Calculated properties

PET-OMAD-S (machine-learned potential) predicts that V$_2$Nb$_5$C$_3$N$_4$ [Imm2, No. 44] (+2.4% biaxial (001) strain at constant perpendicular cell length) has an energy relative to the unstrained cell of 23.30 meV/atom and a mean in-plane stress, positive in tension of 14.34 GPa.
PET-MAD-S 1.6 (machine-learned potential) gives VGeSi [I4mm, No. 107] a lowest optical phonon at the zone centre (negative if imaginary) of 234.0 cm⁻¹.
MACE-MPA-0 (machine-learned potential) predicts that NiCo$_{11}$Mo$_2$Ta$_2$ [Amm2, No. 38] (-0.75% equibiaxial strain in (001)) has an energy relative to the unstrained cell of 1.762 meV/atom and a mean in-plane stress, positive in tension of -3.201 GPa.
MACE-MPA-0 (machine-learned potential) gives NbN [I4$_1$md, No. 109] an elastic constant C44 of 157.7 GPa, a Poisson's ratio (Hill average) of 0.302, a longitudinal speed of sound in a polycrystal of 8.407 km/s, a transverse speed of sound in a polycrystal of 4.477 km/s and an elastic Debye temperature of 669.6 K. In experiments on NbN (hexagonal epsilon-NbN, P63/mmc), the Poisson's ratio is 0.272 (ceramic, 300 K, ultrasonic interferometry), the longitudinal speed of sound is 8.77 km/s (ceramic, 300 K, ultrasonic interferometry), the transverse speed of sound is 4.91 km/s (ceramic, 300 K, ultrasonic interferometry) and the Debye temperature is 738 K (ceramic, 300 K, from elastic constants, ultrasonic interferometry).
DFT-PBE gives hcp Cu (+2.4% equibiaxial strain in (11-20)) a lowest optical phonon at the zone centre (negative if imaginary) of 101.3 cm⁻¹.
rev-vdW-DF2 gives PbGePAs [R3m, No. 160] a density of states within about 0.2 eV of the Fermi level of 0.340 states/eV per atom and a mean Fermi velocity of 8.783 10⁵ m/s.
DFT-PBEsol gives SiAl$_6$ [C2/m, No. 12] (in the GaAl$_6$ lattice) (remark: doubtful: the k-mesh, or the interpolation on it, may be too coarse) a density of states within about 0.2 eV of the Fermi level of 0.400 states/eV per atom.
HSE06@PBE predicts that HfZrO4 [P-4m2] (at 4 GPa) has a computed band gap of 6.29 eV.
LAK predicts that ordered In$_{0.25}$Al$_{0.75}$N [Cm, No. 8] (remark: doubtful) has a hole mass (harmonic mean over directions) of 1.004 m_e.
DFT (LDA) gives Ba3In2O5F2 [I4/mmm] a computed band gap of 1.76 eV.
vdW-DF gives VCdO$_3$ [Cmcm, No. 63] a largest spin moment on one atom of 0.977 μB.
DFT-PBEsol gives TiCr3O6 [R3] an energy of formation of -2.24 eV/atom.